Task: estimate the hybrid DFT (HSE06) result for SnCdPb3Te5 (R3m).
Answer: calculated smallest direct gap 0.876 eV

Q: What does B1WC give for ordered In0.5Al0.5Sb (Pmm2)?
A: The calculated smallest direct gap is 1.198 eV.

Task: estimate the HSE06+D3(BJ) result for Ga2Se2S (Cm) (-4.5% biaxial (100) strain at constant perpendicular cell length).
Answer: calculated smallest direct gap 2.072 eV, energy relative to the unstrained cell 50.57 meV/atom and mean in-plane stress, positive in tension -9.316 GPa

Q: What does DFT (r2SCAN) give for ordered MgS0.25Te0.75 (Cm)?
A: The calculated smallest direct gap is 2.557 eV.

Task: estimate the DFT (r2SCAN) result for La4S2TeSeH4 (C2/m) (under biaxial strain of -0.75% in the (010) plane).
Answer: calculated smallest direct gap 2.440 eV

Task: estimate the PBE0 result for InZn3LuO6 (R3m).
Answer: calculated smallest direct gap 3.422 eV

As measured, SiC (3C, F-43m) has a smallest direct gap of 6.0 eV (298 K).
Q: What does TASK give for 8H-silicon carbide?
A: The calculated smallest direct gap is 3.648 eV.

Task: estimate the hybrid DFT (HSE06) result for ordered Hg0.2Zn0.8S0.2Se0.8 (R3m) (under biaxial strain of +1% in the (10-10) plane).
Answer: calculated smallest direct gap 1.090 eV, energy relative to the unstrained cell 1.568 meV/atom and mean in-plane stress, positive in tension 1.053 GPa

Task: estimate the HISS result for Ga5P3Sb2 (R3m) (+1.6% uniaxial strain along [11-20], other dimensions held).
Answer: calculated smallest direct gap 0.672 eV, energy relative to the unstrained cell 3.074 meV/atom and uniaxial stress, positive in tension 2.528 GPa

Q: What does B3PW91 give for Zn2GeTe4 (I-42m) (uniaxial [100] strain of -1.5%)?
A: The calculated smallest direct gap is 2.083 eV.

Task: estimate the DD-r2SCANH result for CaMg2P2O8 (P-3).
Answer: calculated smallest direct gap 9.273 eV

Task: estimate the DFT (r2SCAN) result for MgY2O4 (Cmcm).
Answer: calculated smallest direct gap 3.974 eV

Q: What does hybrid DFT (HSE06) give for Hg2MgSe3 (Cmc2_1)?
A: The calculated smallest direct gap is 1.098 eV and the hole mass (harmonic mean over directions) is 0.271 m_e.

When BN (hexagonal (layered), P63/mmc) is measured, the smallest direct gap is 6.42 eV (film, 300 K, photocurrent excitation spectroscopy).
Q: What does QSGW give for BN (P-6m2)?
A: The calculated smallest direct gap is 7.308 eV.

Task: estimate the r2SCAN+D4 result for C2BiO3 (C2/m) (under biaxial strain of -1.6% in the (100) plane).
Answer: calculated smallest direct gap 2.756 eV

Task: estimate the hybrid DFT (HSE06) result for AuCa2As (R3m) (keeping the Ba2AuAs lattice).
Answer: calculated smallest direct gap 1.681 eV

Q: What does HISS give for In2Al2NP3 (Amm2) (-3% biaxial strain in the (001) plane)?
A: The calculated smallest direct gap is 0.297 eV, the energy relative to the unstrained cell is 16.23 meV/atom and the mean in-plane stress, positive in tension is -4.488 GPa.

Q: What does hybrid DFT (HSE06) give for AlK3P2 (Ibam)?
A: The calculated smallest direct gap is 1.601 eV.

Task: estimate the revM06 result for Hf2N2S (P-3m1).
Answer: calculated smallest direct gap 4.582 eV

Q: What does hybrid DFT (HSE06) give for LaTe2 (P21/c) (remark: doubtful: the gap is so narrow that the bands may be crossed or inverted)?
A: The calculated smallest direct gap is 0.826 eV.

Task: estimate the hybrid DFT (HSE06) result for ordered Mg0.6Zn0.4Se (R-3m).
Answer: calculated smallest direct gap 1.926 eV

Measurements on unstrained BaTiO3 (tetragonal, P4mm) find a smallest direct gap of 3.13 eV (single crystal, 298 K, from k^2 extrapolation, optical absorption edge).
Q: What does hybrid DFT (HSE06) give for rhombohedral barium titanate (+2.4% biaxial (0001) strain at constant perpendicular cell length)?
A: The calculated smallest direct gap is 4.622 eV.

When Sr2Ta2O7 (Cmcm) at ambient pressure is measured, the band gap is 4.5 eV.
Q: What does hybrid DFT (HSE06) give for Sr2Ta2O7 (Cmcm) (at 15 GPa)?
A: The calculated smallest direct gap is 4.234 eV.

When LiNbO3 (R3c) is measured, the smallest direct gap is 3.9 eV (single crystal, 298 K, direct transition).
Task: estimate the hybrid DFT (HSE06) result for ferroelectric lithium niobate (R3c).
Answer: calculated smallest direct gap 5.113 eV